* Pb2ZrTiO6 (PZT 50/50) (I4mm), F_O (site 2 of 3), sublattice concentration 1/18: LAK (remark: doubtful) net spin moment of the cell 0.342 μB, largest spin moment on one atom 0.280 μB
* WMn2B4 (Immm), (010) facet, 7.7 Å thin film: r2SCAN (remark: doubtful: it includes the strain energy of another functional's geometry) surface energy 3.08 J/m²
* GeSiO4 (C2): PBEsol lattice constant a 8.925 Å, lattice constant b 5.055 Å, lattice constant c 8.425 Å, density 2.878 g/cm³, mean distance to the nearest neighbour 1.674 Å, β of the conventional cell 90.87 °
* Sc4InN5 (Immm): PBE lattice constant a 3.222 Å, lattice constant b 4.546 Å, lattice constant c 16.04 Å, density 5.154 g/cm³, mean distance to the nearest neighbour 2.239 Å, shortest distance between two atoms 2.213 Å
* Cs2FI (P4/mbm), S_I, sublattice concentration 1/8: r2SCAN lattice constant a 8.828 Å, lattice constant c 4.175 Å, mean distance from the doped site to its 14 nearest neighbours 4.058 Å, change in volume per atom -1.658 %
* beta-HgS (F-43m), (110) surface, 10.4 Å film: r2SCAN mean distance to the nearest neighbour 2.517 Å, distance between the film's outermost nuclei 8.713 Å, shortest distance between two atoms 2.485 Å
* TaInSe2 (P-6m2), (11-20) facet, 6.8 Å thin film: PBEsol (remark: doubtful) density of states within about 0.2 eV of the Fermi level 0.383 states/eV per atom
* LiLa5Si4 (Amm2): MACE-MPA-0 (machine-learned potential) (remark: doubtful: the cell and its end members may not have kept one structure) energy of mixing from La3Si2 and Li3Si2 in the P4/mbm structure 27.72 meV/atom
* Ru3IrO8 (P2/m), N substituting for O (site 4 of 4), 3.12% N: r2SCAN density of states within about 0.4 eV of the Fermi level 0.486 states/eV per atom
* BaSrHf2O6 (P4/mmm): PBE lattice constant a 4.179 Å, lattice constant c 8.358 Å, density 7.711 g/cm³, mean distance to the nearest neighbour 2.253 Å, mean distance from Ba to its 12 nearest neighbours 2.981 Å
* modderite (cobalt arsenide), (010) facet, 3.5 Å thin film: r²SCAN+rVV10 (remark: doubtful: it includes the strain energy of another functional's geometry) surface energy 0.97 J/m²
* rock-salt calcia (Fm-3m), (110) facet, 13.7 Å thin film: PBE+D3(BJ) electron affinity 1.42 eV [measured: CaO (Fm-3m): electron affinity 0.8 eV (approximate)]
* HfS2 (hafnium disulphide), I_S in a sheet, sublattice concentration 1/24: PBEsol lattice constant a 3.593 Å, height between the outermost atoms 3.442 Å, mean distance from the doped site to its 3 nearest neighbours 2.987 Å, change in area per atom 0.153 %
* Ba2CdAs2 (Cmc21), (100) facet, 9.1 Å thin film: PBEsol electron affinity 2.93 eV
* Ga5P2As2Sb (Imm2), (100) facet, 8.0 Å thin film: PBE calculated smallest direct gap 0.748 eV
* Hg2SiO4 (Fddd), neutral v_Hg, 28 atoms per supercell, pure elements as reference: r2SCAN (remark: doubtful: it includes the strain energy of another functional's geometry) defect formation energy 4.08 eV
* Na3AlGeSe (Ima2), (010) facet, 20.6 Å thin film: PBEsol ionization potential 2.63 eV
* ZrNi, (001)-oriented slab, approximately 8 Å thick: PBE density of states within about 0.2 eV of the Fermi level 0.966 states/eV per atom
* FeCoB (Fmmm), (110) surface, 5.3 Å film: MACE-MPA-0 (machine-learned potential) surface energy 2.73 J/m²
* FeB-type TiSi (Pnma), (001) surface, 7.4 Å film: LDA density of states within about 0.2 eV of the Fermi level 1.104 states/eV per atom
* ScAlN2 (C2/m), (100) facet, 6.6 Å thin film: PBE surface energy 1.03 J/m²
* Ga3As2Sb (I-4m2): PET-OMat-S+D3(BJ) (machine-learned potential) volume 24.9 Å³ per atom
* HfZrO4 (HZO) (Pmmn), (010) facet, 7.2 Å thin film: r2SCAN (remark: doubtful: it includes the strain energy of another functional's geometry) surface energy 1.22 J/m²
* Mg3Zn2O5 (C2/m), neutral v_Zn, 30-site supercell: mBJ net spin moment of the cell 2 μB, largest spin moment on one atom 0.493 μB
* W2Mo (I4/mmm): BLYP density of states within about 0.2 eV of the Fermi level 0.536 states/eV per atom
* AlBNSb (R3m), (11-20) facet, 6.8 Å thin film: LDA (remark: doubtful: it includes the strain energy of another functional's geometry) surface energy 0.68 J/m²
* NiAs-type nickel(II) selenide, (10-10) facet, 12.5 Å thin film: PW91 surface energy 0.66 J/m²
* Si4SnGe3 (Fmm2): PBE mean distance from Sn to its 4 nearest neighbours 2.607 Å
* Mo4SSeTe6 (Pm), Bi_Mo (site 1 of 4), sublattice concentration 1/8: PBE (remark: doubtful) net spin moment of the cell 0.001 μB, largest spin moment on one atom 0.001 μB
* Li4NH (lithium nitride hydride) (I41/a), (001) facet, 7.4 Å thin film: r2SCAN ionization potential 2.44 eV
* chalcopyrite copper gallium selenide: PBEsol volume 21.5 Å³ per atom [measured: volume 21.76 Å³/atom (293 K, diffraction)]
* GaTe (gallium(II) telluride) (R3m): rev-vdW-DF2 (remark: doubtful: the gap is so narrow that the bands may be crossed or inverted) calculated smallest direct gap 0.341 eV [measured: GaTe (P63/mmc): smallest direct gap 1.45 eV (film, optical transmission)]